CsCl-type PbTe, P = 4.5 GPa by PET-MAD-S 1.6 (machine-learned potential) → atomic volume 29 A^3/atom; vs experiment: PbTe (Fm-3m) at ambient pressure: volume 33.60 Å³/atom (diffraction)
Ni3Co3FeMn (space group Cccm), (001) plane strained biaxially by -1% by MACE-MPA-0 (machine-learned potential) → atomic volume 11 A^3/atom
Ga6PtNi3La (space group Amm2) by SevenNet-0 (machine-learned potential) → atomic volume 16 A^3/atom
PtLi8 (space group I4/mmm) by r²SCAN → atomic volume 17 A^3/atom
Ba5ZnCd5 (space group Amm2) by GGA-PBEsol → atomic volume 33 A^3/atom
Ni2ZrSi2 (space group I4/mmm), (100) plane strained biaxially by -1% by HSE12 → atomic volume 13 A^3/atom; vs experiment: unstrained Ni2ZrSi2 (I4/mmm): volume 13.61 Å³/atom (diffraction)
Pb2Se3 (space group C2/c) by PET-OMat-S (machine-learned potential) (remark: doubtful: it relaxed to a cell whose proportions differ from the given one's by over 8%) → atomic volume 29 A^3/atom
wolframite-type MoNiO4, P = 5 GPa by HSE → atomic volume 10 A^3/atom
Ru2Ge3 (space group R-3c), +0.5% biaxial strain in the (10-10) plane by MACE-MPA-0 (machine-learned potential) → atomic volume 17 A^3/atom; vs experiment: unstrained Ru2Ge3 (Pbcn): volume 14.68 Å³/atom (diffraction)
μ-Fe7Nb6 by r²SCAN+rVV10 → atomic volume 14 A^3/atom
Zr6CrAs2 (space group P-62m) by GGA-PBEsol → atomic volume 19 A^3/atom
Pb2Cd3Se5 (space group Imm2) by r²SCAN → atomic volume 32 A^3/atom